Computed values

Calculations on Al4SnSiTe2 (space group #82) with hybrid DFT (HSE06) yield a calculated min. direct gap of 1.566 eV.

Calculations on Lu2CN2O2 (space group #164) with hybrid DFT (HSE06) yield a calculated min. direct gap of 5.218 eV.

Calculations on CsZn4P2As (space group P4/mmm) with hybrid DFT (HSE06) yield a calculated min. direct gap of 1.019 eV.

With HSEsol, we obtain for MgCdAgInS4 (space group #8) (+3.6% shear strain between [001] and [010]) a calculated min. direct gap of 1.423 eV and a 50th-percentile optical transition energy of 6.854 eV.

With WC, we obtain for Y3ScO6 (space group R-3) (at 16 GPa) a calculated min. direct gap of 4.941 eV.

Calculations on TiSn3SSe7 (space group P3m1) with HSE06+D3 yield a calculated min. direct gap of 0.965 eV.

Calculations on CuBiO2 (space group #11) with EV93 yield a calculated min. direct gap of 1.379 eV.

Calculations on SnSc6Te10 (space group #166) (+1.5% biaxial strain in the (0001) plane) with DFT (LDA) yield a calculated min. direct gap of 0.662 eV.

Calculations on Hf2SnS5Se (space group #156) (-3% biaxial strain in the (0001) plane) with r2SCANh yield a calculated min. direct gap of 2.150 eV.

With HSE06+D3, we obtain for CI4 (space group #121) a calculated min. direct gap of 2.167 eV.

Calculations on h-BN (-3.6% uniaxial strain along [1-100], other dimensions held) with HSE06@PBE yield a calculated min. direct gap of 4.993 eV. As measured, BN (hexagonal layered, P63/mmc) has a smallest direct gap of 6.36 eV (film, 300 K, photocurrent excitation spectroscopy).

With DD-RSH-CAM, we obtain for CaGeCl4 (space group C2/m) a calculated min. direct gap of 5.159 eV.

Calculations on LaF3 (space group #194) with LAK yield a calculated min. direct gap of 7.291 eV. In the lab, LaF3 (P-3c1) shows a band gap of 9.7 eV.

With HSE06+D3(BJ), we obtain for HgGaBr4 (space group #2) a calculated min. direct gap of 3.512 eV and a hole effective mass (harmonic mean over directions) of 1.195 mₑ.

Calculations on La6O6SeS2 (space group #162) with hybrid DFT (HSE06) yield a calculated min. direct gap of 3.984 eV.

Calculations on Mg2Zn3Se3Te2 (space group #160) (at 1 GPa) with GW (G₀W₀@r2SCAN) yield a calculated min. direct gap of 1.868 eV.

Calculations on Ga2O3 (space group Pnma) (+1.5% uniaxial strain along [100]) with TPSSh yield a calculated min. direct gap of 2.760 eV. In the lab, unstrained Ga2O3 (β, C2/m) shows a smallest direct gap of 4.9 eV (ARPES).

Calculations on CsK5Sb2 (space group P3m1) with revPBE0 yield a calculated min. direct gap of 1.571 eV.

Calculations on LiLuCl4 (space group I41/a) with hybrid DFT (HSE06) yield a calculated min. direct gap of 6.307 eV.

Calculations on LiCoC4O4 (space group #215) (at 6 GPa) with DD-RSH-CAM yield a calculated min. direct gap of 7.488 eV.

Calculations on Hf2ZrS5Se (space group P3m1) with N12-SX yield a calculated min. direct gap of 1.987 eV and a 50th-percentile optical transition energy of 5.570 eV.

Calculations on SbAs5S3Se6 (space group #8) (-3% uniaxial strain along [100]) with HSEsol yield a calculated min. direct gap of 0.849 eV.

With vdW-DF-C09, we obtain for Ti3PtS6Se2 (space group #156) (on the lattice of Sn3PtS6Se2) a calculated min. direct gap of 0.283 eV.

With hybrid DFT (HSE06), we obtain for KAgO2 (space group #47) (-3% biaxial strain in the (001) plane) a calculated min. direct gap of 2.958 eV, a hole effective mass (harmonic mean over directions) of 1.661 mₑ, a strain energy per atom of 13.75 meV atom⁻¹ and a ⟨σ∥⟩ (tension positive) of -4.584 GPa.

Calculations on Na2ZnBr4 (space group Cmmm) (+2% biaxial strain in the (001) plane) with MGGAC yield a calculated min. direct gap of 4.536 eV.

With DFT (r2SCAN), we obtain for In2SnGeO7 (space group #8) a calculated min. direct gap of 2.422 eV.

With hybrid DFT (HSE06), we obtain for CaBi2O6 (space group P-31m) a calculated min. direct gap of 2.747 eV.

Calculations on Hf2TiS6 (space group #162) with hybrid DFT (HSE06) yield a calculated min. direct gap of 2.038 eV.

With r2SCANh, we obtain for Cd5ZnS2Te4 (space group #156) a calculated min. direct gap of 1.132 eV.

With r2SCAN+rVV10, we obtain for monoclinic AlNbO4 (space group #12) (+0.8% uniaxial strain along [010]) a calculated min. direct gap of 4.163 eV.

Calculations on 27H-SiC (+1% uniaxial strain along [11-20]) with r2SCAN+D4 yield a calculated min. direct gap of 3.473 eV. When unstrained SiC (cubic, F-43m) is measured, the smallest direct gap is 6.0 eV (300 K).

Calculations on Cu4Ge2TeSSe4 (space group Cm) (-3% biaxial strain in the (010) plane, other dimensions held) with hybrid DFT (HSE06) yield a calculated min. direct gap of 1.086 eV, a strain energy per atom of 18.90 meV atom⁻¹ and a ⟨σ∥⟩ (tension positive) of -4.858 GPa.